DFT results

## ScGeTe3 (R-3)
r2SCAN+D4 results
density: 5.29 g/cm³
energy above competing phases: -28 meV/atom

## ScTaRe3Al (P63mc), (10-12) surface
r²SCAN results
surface energy: 2.83 J/m²

## ordered Ba1.5Sr0.5C3 (P21)
r2SCAN+rVV10 results
net magnetic moment: 0.00 μB per atom

## Bi2Te3-type In2Te3 (R-3m), (0001) surface
r2SCAN+rVV10 results
surface energy: 0.18 J/m²

## RbSrRu4As4 (P4/mmm)
r²SCAN results
net magnetic moment: 0.00 μB per atom

## Mg2ZnP3H3 (C2), carriers: holes
HSE06 with spin-orbit coupling where it matters, at 300 K results
density-of-states mass of the holes in HSE06: 1.21 mₑ

## FeNi2Rh3 (Cmmm)
r²SCAN results
formation energy: -0.04 eV per atom

## AgBiCu15Ga8Al7Te32 (P1)
HSEsol results
volume: 27.3 Å³ per atom

## CaMg4ZnN4 (P63/mmc)
r²SCAN results
computed band gap: 1.96 eV

## ordered Mg0.5Zn0.5O (Pmc21), vacancy on the O sublattice
the study of a defect in DD-RSH-CAM (with r2SCAN's lattice and size correction) results
anion vacancy's donor level below the conduction-band bottom, by DD-RSH-CAM: 2.00 eV

## Sr5Si2N6 (C2/c)
HSE results
computed band gap: 2.48 eV

## FeCrO3 (R3c)
r2SCAN+U results
net magnetic moment: 0.00 μB per atom

## GeWO4 (P21/c)
GGA-PBEsol results
bulk modulus: 62 GPa

## CeCmO4 (I41/amd)
r²SCAN results
energy of a vacancy of O in a face: 0.51 eV

## Hf2ZnGeSb2 (P-4m2)
r²SCAN results
shear modulus: 44 GPa
Young's modulus: 115 GPa

## NiGaSi (F-43m), H in an interstitial position
r²SCAN results
remark: in a cell of 12 atoms, sensitive to the k-mesh
binding energy of one added H atom: -0.98 eV

## ZnInAsSe3 (Pmn21), (011) surface
r2SCAN+rVV10 results
remark: may be polar
surface energy: 0.33 J/m²

## Ca6Sn2O (Fm-3m)
r²SCAN results
volume: 26.4 Å³ per atom

## Cs2LaSb4O12Cl (R-3)
r2SCAN+rVV10 results
formation energy: -2.05 eV per atom

## VFe3Co4 (Im-3m)
r²SCAN results
volume: 11.6 Å³ per atom

## V19S36 (P1)
HSE results
computed band gap: 0.72 eV

## La3AlO (Pm-3m)
r2SCAN+rVV10 results
formation energy: -1.49 eV per atom

## La2ZrS5 (Pnma)
r2SCAN+rVV10 results
volume: 21.9 Å³ per atom
experiment: volume 21.71 Å³/atom (100 K, diffraction)

## NiO (Fm-3m)
r2SCAN+rVV10 results
largest atomic moment: 1.57 μB
magnetisation: 0.00 T
lead of parallel spins over the best other order: -172.8 meV per magnetic atom
experiment: ordered moment 1.93 μB (for Ni)

## CuAl2Se4 (I-42m)
r²SCAN results
bulk modulus: 43 GPa

## Li4CoFe3O8 (Pmma)
r²SCAN results
net magnetic moment: 0.00 μB per atom

## Ca6FeCr5O24 (I-4m2)
r2SCAN+U results
shear modulus: 31 GPa
Young's modulus: 81 GPa

## TiRuB3 (R-3m)
r²SCAN results
shear modulus: 158 GPa
Young's modulus: 391 GPa

## Zn4GaAl5S12 (P3m1), (0001) surface
r²SCAN results
surface energy: 0.25 J/m²

## YScRh2Te2 (Pmn21)
r2SCAN+rVV10 results
volume: 20.2 Å³ per atom

## AgPdTe4 (P-3m1)
optB86b-vdW results
net magnetic moment: 0.00 μB per atom

## Zn2Ga2S5 (C2)
r²SCAN results
volume: 20.8 Å³ per atom